Task: estimate the SevenNet-0 (machine-learned potential) result for trigonal TaSi<sub>3</sub>C<sub>4</sub> (space group P3m1).
Answer: isotropic shear modulus μ (Hill approximation) 93.34 GPa, aggregate Young's modulus Y (VRH) 242.2 GPa, elastic constant C<sub>11</sub> 329.7 GPa, elastic constant C<sub>12</sub> 126.6 GPa, elastic constant C<sub>13</sub> 130.1 GPa and elastic constant C<sub>33</sub> 365.1 GPa

Q: What does DFT (PBEsol) give for rock-salt PbTe (space group Fm-3m)?
A: The isotropic shear modulus μ (Hill approximation) is 27.25 GPa, the aggregate Young's modulus Y (VRH) is 67.99 GPa, the elastic constant C<sub>11</sub> is 126.0 GPa, the elastic constant C<sub>12</sub> is 4.31 GPa and the elastic constant C<sub>44</sub> is 14.83 GPa.
Experimentally, it has a shear modulus of 21.1 GPa (rock salt, ultrasonic sound velocity), a Young's modulus of 54.1 GPa (300 K, ultrasonic pulse-echo), a C11 of 107.2 GPa (altaite, 298 K), a C12 of 7 GPa (single crystal, 300 K) and a C44 of 13.1 GPa (single crystal).

Task: estimate the PET-OMat-S (machine-learned potential) result for Al3NbC4 (space group Cmmm).
Answer: isotropic shear modulus μ (Hill approximation) 110.8 GPa, aggregate Young's modulus Y (VRH) 282.8 GPa, ν<sub>VRH</sub> 0.277, polycrystalline longitudinal sound velocity 8.930 km/s, S-wave velocity of the polycrystalline material 4.963 km/s and Debye temperature from elastic wave velocities 757.8 K

Q: What does SevenNet-l3i5 (machine-learned potential) give for monoclinic PrSmO<sub>3</sub> (space group P2/m)?
A: The isotropic shear modulus μ (Hill approximation) is 37.38 GPa and the aggregate Young's modulus Y (VRH) is 101.9 GPa.

Q: What does SevenNet-0 (machine-learned potential) give for monoclinic Pt<sub>4</sub>Ge<sub>3</sub>Si<sub>3</sub> (space group Pm)?
A: The isotropic shear modulus μ (Hill approximation) is 18.53 GPa and the aggregate Young's modulus Y (VRH) is 52.55 GPa.

Task: estimate the PET-OMat-S (machine-learned potential) result for HfNb2WN2 (space group P4mm).
Answer: isotropic shear modulus μ (Hill approximation) 67.39 GPa, aggregate Young's modulus Y (VRH) 183.9 GPa, elastic constant C<sub>11</sub> 315.8 GPa, elastic constant C<sub>12</sub> 188.5 GPa, elastic constant C<sub>13</sub> 186.6 GPa and elastic constant C<sub>33</sub> 284.4 GPa

Q: What does MACE-MPA-0 (machine-learned potential) give for tetragonal Y<sub>2</sub>ScAlO<sub>6</sub> (space group P4/mmm)?
A: The isotropic shear modulus μ (Hill approximation) is 104.8 GPa, the aggregate Young's modulus Y (VRH) is 261.3 GPa, the elastic constant C<sub>11</sub> is 315.8 GPa, the elastic constant C<sub>12</sub> is 125.1 GPa, the elastic constant C<sub>13</sub> is 81.94 GPa and the elastic constant C<sub>33</sub> is 339.8 GPa.

Task: estimate the SevenNet-0 (machine-learned potential) result for monoclinic CdAl<sub>2</sub>Se<sub>2</sub>Te<sub>2</sub> (space group C2).
Answer: isotropic shear modulus μ (Hill approximation) 13.47 GPa and aggregate Young's modulus Y (VRH) 34.69 GPa

Q: What does SevenNet-l3i5 (machine-learned potential) give for zinc-blende SiGe?
A: The isotropic shear modulus μ (Hill approximation) is 39.86 GPa, the aggregate Young's modulus Y (VRH) is 102.4 GPa, the energy difference ΔE with respect to the wurtzite phase is -14.68 meV atom⁻¹, the ν<sub>VRH</sub> is 0.284, the Vickers hardness predicted by an empirical model is 6.019 GPa and the polycrystalline longitudinal sound velocity is 5.882 km/s.

Task: estimate the DFT (PBE) result for rhombohedral CuNbO<sub>3</sub> (space group R-3c).
Answer: isotropic shear modulus μ (Hill approximation) 52.31 GPa, aggregate Young's modulus Y (VRH) 144.8 GPa, elastic constant C<sub>11</sub> 321.8 GPa, elastic constant C<sub>12</sub> 179.7 GPa, elastic constant C<sub>13</sub> 154.7 GPa and elastic constant C<sub>33</sub> 264.5 GPa

Task: estimate the DFT (PBEsol) result for tetragonal aluminum phosphate (AlPO<sub>4</sub>) (space group I-4).
Answer: isotropic shear modulus μ (Hill approximation) 21.21 GPa, aggregate Young's modulus Y (VRH) 46.17 GPa, elastic constant C<sub>11</sub> 64.32 GPa, elastic constant C<sub>12</sub> -28.46 GPa and elastic constant C<sub>13</sub> 12.24 GPa
Experimentally, AlPO4 (berlinite, P3121) has a shear modulus of 33 GPa (single crystal, 298 K, isotropic average).

Task: estimate the PET-OMat-S (machine-learned potential) result for Ni3RhAl4 (space group Im-3m).
Answer: isotropic shear modulus μ (Hill approximation) 55.44 GPa, aggregate Young's modulus Y (VRH) 149.4 GPa, elastic constant C<sub>11</sub> 186.6 GPa, elastic constant C<sub>12</sub> 152.0 GPa, elastic constant C<sub>44</sub> 114.4 GPa and ν<sub>VRH</sub> 0.348